Simulation summary

rev-vdW-DF2 run on HfPtS2Se2 (Pm) finished: a-axis lattice constant = 5.924 Å, b-axis lattice constant = 3.663 Å, c-axis lattice parameter = 5.977 Å
PBE+D3(BJ) run on ordered Hf0.5Ti0.5Se2 (C2/m) finished: a-axis lattice constant = 13.46 Å, b-axis lattice constant = 3.604 Å, c-axis lattice parameter = 6.243 Å, density = 6.703 g cm⁻³, average distance from each atom to its closest neighbor = 2.583 Å, β (conventional cell) = 117.5 deg
r2SCAN meta-GGA run on chalcopyrite AgInSe2 (I-42d), Zn substituting for Ag, 1 in 8 finished: a-axis lattice constant = 6.113 Å, c-axis lattice parameter = 12.01 Å, average distance from the impurity site to the 4 nearest atoms = 2.508 Å, ΔV_atom/V_atom = -0.124 %
DFT (PBEsol) run on Na2SiO3 (disodium metasilicate) (Cmc21), Zn substitutional on Na, Zn doping level: 8.33% finished: a-axis lattice constant = 10.49 Å, b-axis lattice constant = 6.105 Å, c-axis lattice parameter = 4.853 Å, average distance from the impurity site to the 5 nearest atoms = 2.376 Å, ΔV_atom/V_atom = 0.224 %
DFT (PBE) run on ScAlO3 (scandium orthoaluminate) (R32), N substitutional on O (next to 2 Al and 2 Sc), 1/24 substitution finished: a-axis lattice constant = 5.108 Å, c-axis lattice parameter = 13.74 Å, average distance from the impurity site to the 4 nearest atoms = 2.048 Å, ΔV_atom/V_atom = 0.583 %
DFT (PBE) run on ZnTe (F-43m) finished: a-axis lattice constant = 6.181 Å, density = 5.429 g cm⁻³, average distance from each atom to its closest neighbor = 2.676 Å, mean Te–neighbor distance (4 nearest neighbors) = 2.676 Å [observed: a = 6.13 Å (zincblende, 300 K), density 5.51 g/cm³ (300 K)]
DFT (PBE) run on SiO2 (silicon dioxide) (R32), Al substitutional on Si, 1/9 substitution finished: a-axis lattice constant = 8.151 Å, c-axis lattice parameter = 7.938 Å, average distance from the impurity site to the 4 nearest atoms = 1.753 Å, ΔV_atom/V_atom = 2.507 %
DFT (PBE) run on AlB2-type manganese diboride, Fe substitutional on Mn, 1/8 substitution finished: a-axis lattice constant = 2.990 Å, c-axis lattice parameter = 2.965 Å, average distance from the impurity site to the 12 nearest atoms = 2.274 Å, ΔV_atom/V_atom = -0.169 %
DFT (PBEsol) run on TiP (titanium monophosphide) (P63/mmc) finished: a-axis lattice constant = 3.453 Å, c-axis lattice parameter = 11.61 Å, density = 4.369 g cm⁻³, average distance from each atom to its closest neighbor = 2.437 Å, shortest interatomic distance = 2.407 Å [observed: a = 3.487 Å (room-temperature form, similar to NiAs), density 4.08 g/cm³ (crystal or theoretical maximum density)]
DFT-LDA run on LiAlPI (R3m), Zn substitutional on Li, Zn doping level: 25% finished: a-axis lattice constant = 4.181 Å, c-axis lattice parameter = 19.83 Å, average distance from the impurity site to the 3 nearest atoms = 2.335 Å, ΔV_atom/V_atom = 1.346 %
r2SCAN meta-GGA run on Hf3ZrTi2N6 (C2/m) finished: a-axis lattice constant = 9.952 Å, b-axis lattice constant = 4.458 Å, c-axis lattice parameter = 6.286 Å, density = 10.12 g cm⁻³, average distance from each atom to its closest neighbor = 2.176 Å, β (conventional cell) = 108.3 deg
DFT (PBE) run on Ga3AsSb2 (P3m1), Sn substitutional on Ga (next to 1 As and 3 Sb), 1/12 substitution finished: a-axis lattice constant = 4.335 Å, c-axis lattice parameter = 10.62 Å, average distance from the impurity site to the 4 nearest atoms = 2.789 Å, ΔV_atom/V_atom = 3.087 %
DFT (PBEsol) run on La2Ni2In (P4/mbm) finished: a-axis lattice constant = 7.508 Å, c-axis lattice parameter = 3.825 Å [observed: a = 7.645, c = 3.891 Å (tetragonal Mo2FeB2 type, single crystal, powder XRD)]
DFT (PBE) run on MoP2 (Cmc21) finished: a-axis lattice constant = 3.161 Å, b-axis lattice constant = 11.22 Å, c-axis lattice parameter = 5.005 Å, density = 5.908 g cm⁻³, average distance from each atom to its closest neighbor = 2.277 Å, shortest interatomic distance = 2.173 Å [observed: a = 3.145, b = 11.184, c = 4.984 Å (X-ray powder diffraction, on the paper's own axes)]
DFT (PBEsol) run on LaAlO3 (lanthanum aluminum oxide) (Imma), Bi substitutional on La, 1/8 substitution finished: a-axis lattice constant = 5.337 Å, b-axis lattice constant = 7.534 Å, c-axis lattice parameter = 5.365 Å, average distance from the impurity site to the 12 nearest atoms = 2.680 Å, ΔV_atom/V_atom = -0.024 %
r2SCAN meta-GGA run on Bi3SbTe6, Mg substituting for Bi (site 2 of 3) in a sheet, 1 in 6 finished: a-axis lattice constant = 4.331 Å, b-axis lattice constant = 7.537 Å, thickness between the outermost atoms = 7.589 Å, average distance from the impurity site to the 6 nearest atoms = 3.030 Å, relative variation of the area per atom = -1.526 %
DFT (PBEsol) run on WP (I41md) finished: a-axis lattice constant = 3.209 Å, c-axis lattice parameter = 11.11 Å
DFT (PBE) run on HfGeO4 (I41/a) finished: a-axis lattice constant = 4.900 Å, c-axis lattice parameter = 10.64 Å, density = 8.194 g cm⁻³, average distance from each atom to its closest neighbor = 1.853 Å, shortest interatomic distance = 1.796 Å [observed: a = 4.862 Å (scheelite, X-ray diffraction)]
DFT (PBE) run on BiRuO3 (R3c) finished: a-axis lattice constant = 5.796 Å, c-axis lattice parameter = 12.73 Å
DFT (PBEsol) run on Mg6S5Se (P3m1) finished: a-axis lattice constant = 4.033 Å, c-axis lattice parameter = 19.68 Å
DFT (PBEsol) run on hexagonal tungsten monocarbide finished: a-axis lattice constant = 2.901 Å, c-axis lattice parameter = 2.831 Å [observed: a = 2.906, c = 2.837 Å (simple hexagonal, 298 K)]
r2SCAN meta-GGA run on ordered Sn0.2Si0.3Ge0.5 (R3m), Ga substitutional on Sn (site 2 of 2), Ga doping level: 16.7% finished: a-axis lattice constant = 4.041 Å, c-axis lattice parameter = 50.18 Å, average distance from the impurity site to the 4 nearest atoms = 2.423 Å, ΔV_atom/V_atom = -1.967 %
DFT (PBE) run on ordered PbS0.5Se0.5 (R-3m), P substitutional on S, 1/7 substitution finished: a-axis lattice constant = 4.317 Å, c-axis lattice parameter = 21.08 Å, average distance from the impurity site to the 6 nearest atoms = 2.941 Å, ΔV_atom/V_atom = -0.657 %
DFT (PBEsol) run on VSi2, (0001) film, about 10 Å thick finished: a-axis lattice constant = 4.537 Å, b-axis lattice constant = 7.858 Å, average distance from each atom to its closest neighbor = 2.467 Å, thickness between the outermost atoms = 8.524 Å
DFT (PBE) run on PbTiO3 (lead titanium oxide) (Cmm2), -2.4% biaxial strain in the (110) plane finished: a-axis lattice constant = 5.296 Å, b-axis lattice constant = 5.495 Å, c-axis lattice parameter = 4.637 Å
DFT (PBE) run on TaAl (Cmmm) finished: a-axis lattice constant = 3.769 Å, b-axis lattice constant = 4.215 Å, c-axis lattice parameter = 4.231 Å, density = 10.27 g cm⁻³, average distance from each atom to its closest neighbor = 2.827 Å, shortest interatomic distance = 2.827 Å
r2SCAN meta-GGA run on ZnSiPAs (Cc) finished: a-axis lattice constant = 7.762 Å, b-axis lattice constant = 7.763 Å, c-axis lattice parameter = 6.574 Å, density = 4.117 g cm⁻³, average distance from each atom to its closest neighbor = 2.308 Å, β (conventional cell) = 125.7 deg
DFT (PBEsol) run on cubic potassium manganese trifluoride finished: a-axis lattice constant = 4.182 Å [observed: a = 4.182 Å (cubic perovskite, X-ray diffraction)]
r2SCAN meta-GGA run on Au3Cu5Sn8 (P2/m) finished: a-axis lattice constant = 5.220 Å, b-axis lattice constant = 4.210 Å, c-axis lattice parameter = 14.69 Å
DFT (PBEsol) run on Ba2LaTaO6 (C2/m), Ag substitutional on Ba, 1/8 substitution finished: a-axis lattice constant = 10.55 Å, b-axis lattice constant = 6.056 Å, c-axis lattice parameter = 6.092 Å, average distance from the impurity site to the 5 nearest atoms = 2.424 Å, ΔV_atom/V_atom = -0.154 %
DFT (PBEsol) run on WSnS2Te2 (Imm2) finished: a-axis lattice constant = 7.019 Å, b-axis lattice constant = 8.298 Å, c-axis lattice parameter = 11.37 Å, density = 6.237 g cm⁻³, average distance from each atom to its closest neighbor = 2.553 Å, shortest interatomic distance = 2.348 Å
DFT (PBE) run on C11b tungsten silicide finished: a-axis lattice constant = 3.230 Å, c-axis lattice parameter = 7.866 Å [observed: a = 3.2, c = 7.81 Å (C11b)]